Gd6Pd13Zn4 in Im-3m | PBE+U | length of lattice vector a: 9.595 angstrom
Hf7ZrC8 in C2/m | GGA-PBE | length of lattice vector a: 10.43 angstrom | length of lattice vector b: 4.664 angstrom | c: 9.329 angstrom | theoretical density: 11.76 g/cm³ | mean nearest-neighbor separation: 2.328 angstrom | β (conventional cell): 116.6 degrees
cuprous chromite (CuCrO2) in C2/m, at 10 GPa | GGA-PBEsol | length of lattice vector a: 4.716 angstrom | length of lattice vector b: 2.884 angstrom | c: 5.954 angstrom | theoretical density: 6.233 g/cm³ | mean nearest-neighbor separation: 1.850 angstrom | minimum first-shell coordination distance d_min of Cu: 1.820 angstrom
Pd14Ni6Bi6Sb in R-3 | GGA-PBE | length of lattice vector a: 11.94 angstrom | c: 11.16 angstrom
ZrTaVSi6 in P2, -0.75% uniaxial strain along [010] | r²SCAN | length of lattice vector a: 4.753 angstrom | length of lattice vector b: 6.530 angstrom | c: 4.804 angstrom | theoretical density: 6.278 g/cm³ | mean nearest-neighbor separation: 2.528 angstrom | minimum first-shell coordination distance d_min of V: 2.505 angstrom
hexagonal molybdenum phosphide, -2.25% biaxial strain in the (0001) plane | GGA-PBE | length of lattice vector a: 3.169 angstrom | c: 3.240 angstrom | theoretical density: 7.478 g/cm³ | mean nearest-neighbor separation: 2.444 angstrom | minimum first-shell coordination distance d_min of Mo: 2.444 angstrom | maximum first-shell Mo–neighbour separation r_max: 2.444 angstrom; vs measured: unstrained MoP (hP2, P-6m2): a = 3.23 Å; unstrained MoP (hexagonal, P-6m2): density 7.34 g/cm³ (298 K)
GaAl3P2Sb2 in P-4m2, +3% biaxial strain in the (001) plane | GGA-PBE | length of lattice vector a: 4.276 angstrom | c: 11.28 angstrom | theoretical density: 3.671 g/cm³ | mean nearest-neighbor separation: 2.539 angstrom | minimum first-shell coordination distance d_min of Al: 2.464 angstrom | maximum first-shell Al–neighbour separation r_max: 2.665 angstrom
VMoN2 in P-6m2 | GGA-PBE | length of lattice vector a: 2.845 angstrom | c: 10.77 angstrom | theoretical density: 7.694 g/cm³ | mean nearest-neighbor separation: 2.110 angstrom
GaAl5N6 in P31m, -1% biaxial strain in the (11-20) plane | GGA-PBE | length of lattice vector a: 5.410 angstrom | c: 5.011 angstrom | theoretical density: 3.745 g/cm³ | mean nearest-neighbor separation: 1.898 angstrom | minimum first-shell coordination distance d_min of N: 1.885 angstrom | maximum first-shell N–neighbour separation r_max: 1.971 angstrom
MgZnAl4O8 in Cm, -0.75% biaxial strain in the (001) plane | r²SCAN | length of lattice vector a: 16.80 angstrom | length of lattice vector b: 3.036 angstrom | c: 5.323 angstrom | theoretical density: 4.003 g/cm³ | mean nearest-neighbor separation: 1.883 angstrom | minimum first-shell coordination distance d_min of Al: 1.762 angstrom
Mn9Ag2CuO16 in C222 | PBE+U | length of lattice vector a: 8.449 angstrom | length of lattice vector b: 9.296 angstrom | c: 8.426 angstrom
VTaO4 in Cmc21, at 10 GPa | r²SCAN | length of lattice vector a: 3.604 angstrom | length of lattice vector b: 15.11 angstrom | c: 4.979 angstrom | theoretical density: 7.247 g/cm³ | mean nearest-neighbor separation: 1.902 angstrom
Ga3AlN4 in P3m1 | GGA-PBEsol | length of lattice vector a: 3.164 angstrom | c: 10.28 angstrom | theoretical density: 5.445 g/cm³ | mean nearest-neighbor separation: 1.924 angstrom | minimum first-shell coordination distance d_min of N: 1.896 angstrom | maximum first-shell N–neighbour separation r_max: 1.959 angstrom
α-titanium in P63/mmc | GGA-PBEsol | length of lattice vector a: 2.898 angstrom | c: 4.585 angstrom | theoretical density: 4.766 g/cm³ | mean nearest-neighbor separation: 2.838 angstrom; vs measured: a = 2.95, c = 4.683 Å (α, hcp), density 4.51 g/cm³ (α, hcp, 293 K)
KBa2Co3O6 in Fmm2 | PBE+U | length of lattice vector a: 11.28 angstrom | length of lattice vector b: 15.05 angstrom | c: 8.917 angstrom
Co6Pd in C2/m, -2.4% biaxial strain in the (001) plane | GGA-PBEsol | length of lattice vector a: 7.721 angstrom | length of lattice vector b: 3.449 angstrom | c: 5.750 angstrom | theoretical density: 10.10 g/cm³ | mean nearest-neighbor separation: 2.420 angstrom | minimum first-shell coordination distance d_min of Pd: 2.482 angstrom
VGe3 in Pm-3n, -0.75% uniaxial strain along [111] | GGA-PBEsol | length of lattice vector a: 5.015 angstrom | theoretical density: 7.078 g/cm³ | mean nearest-neighbor separation: 2.579 angstrom | minimum first-shell coordination distance d_min of Ge: 2.508 angstrom | maximum first-shell Ge–neighbour separation r_max: 3.078 angstrom | mean strain normal to the load axis: 0.390 %
HfW2TiSi4 in Pm, +0.5% biaxial strain in the (001) plane | GGA-PBEsol | length of lattice vector a: 4.893 angstrom | length of lattice vector b: 4.034 angstrom | c: 6.059 angstrom | theoretical density: 9.810 g/cm³ | mean nearest-neighbor separation: 2.544 angstrom | minimum first-shell coordination distance d_min of Ti: 2.605 angstrom
Sn4Ge3C in P-43m, +2.4% uniaxial strain along [111] | GGA-PBEsol | length of lattice vector a: 5.865 angstrom | theoretical density: 5.805 g/cm³ | mean nearest-neighbor separation: 2.417 angstrom | minimum first-shell coordination distance d_min of Sn: 2.289 angstrom | maximum first-shell Sn–neighbour separation r_max: 2.310 angstrom | mean strain normal to the load axis: -0.544 %
Sc6InN7 in R-3m, at 2 GPa | GGA-PBEsol | length of lattice vector a: 3.178 angstrom | c: 54.17 angstrom | theoretical density: 5.073 g/cm³ | mean nearest-neighbor separation: 2.235 angstrom | minimum first-shell coordination distance d_min of Sc: 2.213 angstrom | maximum first-shell Sc–neighbour separation r_max: 2.242 angstrom
Zr3Si5C8 in P-4 | r²SCAN | length of lattice vector a: 4.690 angstrom | c: 9.044 angstrom | theoretical density: 4.258 g/cm³ | mean nearest-neighbor separation: 1.957 angstrom
Al3PAs2 in Imm2, -0.5% uniaxial strain along [010] | GGA-PBEsol | length of lattice vector a: 3.968 angstrom | length of lattice vector b: 11.84 angstrom | c: 5.622 angstrom | theoretical density: 3.292 g/cm³ | mean nearest-neighbor separation: 2.399 angstrom | minimum first-shell coordination distance d_min of P: 2.369 angstrom
Ga2AlP2As in P3m1, at 2 GPa | GGA-PBEsol | length of lattice vector a: 3.871 angstrom | c: 9.492 angstrom | theoretical density: 4.089 g/cm³ | mean nearest-neighbor separation: 2.355 angstrom | minimum first-shell coordination distance d_min of As: 2.398 angstrom | maximum first-shell As–neighbour separation r_max: 2.428 angstrom
Nb2Ti2CN3 in Cmmm, -2.25% uniaxial strain along [001] | GGA-PBEsol | length of lattice vector a: 6.172 angstrom | length of lattice vector b: 8.683 angstrom | c: 2.989 angstrom | theoretical density: 6.959 g/cm³ | mean nearest-neighbor separation: 2.130 angstrom | minimum first-shell coordination distance d_min of N: 2.149 angstrom
HfW3Mo2N6 in C2/m, -2.4% biaxial strain in the (001) plane | GGA-PBE | length of lattice vector a: 14.58 angstrom | length of lattice vector b: 2.828 angstrom | c: 5.863 angstrom | theoretical density: 13.82 g/cm³ | mean nearest-neighbor separation: 2.166 angstrom | minimum first-shell coordination distance d_min of Mo: 2.155 angstrom
TaWMo6 in Pm | GGA-PBEsol | length of lattice vector a: 2.732 angstrom | length of lattice vector b: 4.459 angstrom | c: 10.32 angstrom | theoretical density: 12.47 g/cm³ | mean nearest-neighbor separation: 2.700 angstrom | β (conventional cell): 94.81 degrees
tetragonal scheelite NaO4I, +3% biaxial strain in the (001) plane | GGA-PBE | length of lattice vector a: 5.596 angstrom | c: 11.89 angstrom | theoretical density: 3.816 g/cm³ | mean nearest-neighbor separation: 1.938 angstrom | minimum first-shell coordination distance d_min of Na: 2.613 angstrom | maximum first-shell Na–neighbour separation r_max: 2.705 angstrom; vs measured: unstrained NaO4I (H0_4 type, I41/a): a = 5.33, c = 11.95 Å; unstrained NaO4I (tetragonal, I41/a): density 4174 kg/m³ (298 K)
MnPtGa in P63/mmc, +1% uniaxial strain along [1-100] | GGA-PBEsol | length of lattice vector a: 4.321 angstrom | c: 5.325 angstrom | theoretical density: 12.43 g/cm³ | mean nearest-neighbor separation: 2.542 angstrom | minimum first-shell coordination distance d_min of Mn: 2.663 angstrom | maximum first-shell Mn–neighbour separation r_max: 2.852 angstrom; vs measured: unstrained MnPtGa (P63/mmc): a = 4.328, c = 5.576 Å (diffraction)
Au2CuIn3Sn6 in P3m1, -0.8% biaxial strain in the (0001) plane | GGA-PBEsol | length of lattice vector a: 4.332 angstrom | c: 17.88 angstrom | theoretical density: 8.651 g/cm³ | mean nearest-neighbor separation: 2.820 angstrom | minimum first-shell coordination distance d_min of In: 2.721 angstrom | maximum first-shell In–neighbour separation r_max: 3.377 angstrom
BaSrRu2O6 in Amm2 | GGA-PBEsol | length of lattice vector a: 7.450 angstrom | length of lattice vector b: 3.240 angstrom | c: 10.28 angstrom | theoretical density: 7.000 g/cm³ | mean nearest-neighbor separation: 2.106 angstrom | minimum first-shell coordination distance d_min of Sr: 2.529 angstrom
CdMnTe2 in Pmmm | GGA-PBEsol | length of lattice vector a: 4.121 angstrom | length of lattice vector b: 4.147 angstrom | c: 5.889 angstrom | theoretical density: 6.971 g/cm³ | mean nearest-neighbor separation: 2.923 angstrom
BaCr7O12 in Im-3 | PBE+U | length of lattice vector a: 7.548 angstrom